{"compound": "trigonal Co2 Cu7", "space_group": "P-31m", "method": "DFT (r2SCAN)", "transverse speed of sound in a polycrystal [km/s]": 2.581, "elastic Debye temperature [K]": 384.4}
{"compound": "orthorhombic Cr1 Cu1 In2 S4", "space_group": "Amm2", "method": "TASK", "calculated band gap [eV]": 0.00}
{"compound": "orthorhombic Li2 Sc1 Te4 Y1", "space_group": "Imma", "method": "DFT (r2SCAN)", "electron effective mass [m_e]": 0.44}
{"compound": "HfZrW2C4", "space_group": "P2/m", "method": "DFT (r2SCAN)", "lattice constant a [Å]": 5.505, "lattice constant b [Å]": 3.175, "lattice constant c [Å]": 5.519, "density [g/cm³]": 12.51, "mean distance to the nearest neighbour [Å]": 2.223, "β of the conventional cell [°]": 109.4}
{"compound": "orthorhombic Ge1 Pd1", "space_group": "Cmcm", "system": "on the lattice of PdSb", "observed": "unstrained Ge1 Pd1 (orthorhombic MnP-type, Pnma): Debye temperature = 299 K (ceramic, calorimetric, low-temperature specific heat fit below 6 K)", "method": "DFT (r2SCAN)", "transverse speed of sound in a polycrystal [km/s]": 1.675, "elastic Debye temperature [K]": 202.5}
{"compound": "monoclinic Ag1 Bi1 Ni3 Sb2", "space_group": "Cm", "method": "MS0", "density of states within about 0.2 eV of the Fermi level [states/eV per atom]": 0.428}
{"compound": "Na2GaH5", "space_group": "P4/mmm", "method": "DFT (PBEsol)", "remark": "doubtful: the gap is so narrow that the bands may be crossed or inverted", "calculated band gap [eV]": 0.13}
{"compound": "trigonal Cd2 O3 Sn1", "space_group": "P-3m1", "method": "MACE-MPA-0 (machine-learned potential)", "elastic constant C44 [GPa]": 35.09, "Poisson's ratio (Hill average)": 0.364, "longitudinal speed of sound in a polycrystal [km/s]": 4.615, "transverse speed of sound in a polycrystal [km/s]": 2.135, "elastic Debye temperature [K]": 292.3}
{"compound": "SnGe3Se3Te", "space_group": "Pm", "system": "+1.2% biaxial strain in the (001) plane", "method": "DFT (r2SCAN)", "electron effective mass [m_e]": 0.26}
{"compound": "tetragonal Ba2 Cu1 Pt3 Sn4", "space_group": "P-4m2", "system": "at 1.5 GPa", "method": "DFT-LDA", "density of states within about 0.2 eV of the Fermi level [states/eV per atom]": 0.511}
{"compound": "orthorhombic In1 Zr7", "space_group": "Cmmm", "system": "at 3 GPa", "method": "DFT-LDA", "density of states within about 0.2 eV of the Fermi level [states/eV per atom]": 1.263}
{"compound": "tetragonal Hf2 Ru1", "space_group": "I4/mmm", "system": "on the lattice of Nb2Ru", "method": "DFT (r2SCAN)", "mean distance to the nearest neighbour [Å]": 2.716, "mean distance from the Hf site to its 14 nearest neighbours [Å]": 2.976}
{"compound": "monoclinic Nb1 Pt2 S8 Zr1", "space_group": "C2/m", "method": "r2SCAN+rVV10", "density [g/cm³]": 5.750, "mean distance to the nearest neighbour [Å]": 2.442, "lattice constant a [Å]": 23.07, "lattice constant b [Å]": 3.522, "lattice constant c [Å]": 6.120, "β of the conventional cell [°]": 105.2}
{"compound": "triclinic Se8 Sn2 Ta1 V1", "space_group": "P-1", "method": "DFT (r2SCAN)", "density of states within about 0.4 eV of the Fermi level [states/eV per atom]": 0.367, "spin polarisation near the Fermi level [%]": 34.32, "largest spin moment on one atom [μB]": 1.756}
{"compound": "monoclinic Ge1 Ru1", "space_group": "C2/m", "method": "hybrid DFT (HSE06)", "density of states within about 0.2 eV of the Fermi level [states/eV per atom]": 0.422}
{"compound": "Ca3Ag2AsP3", "space_group": "Cm", "method": "DFT (r2SCAN)", "mean distance from the Ag site to its 4 nearest neighbours [Å]": 2.578}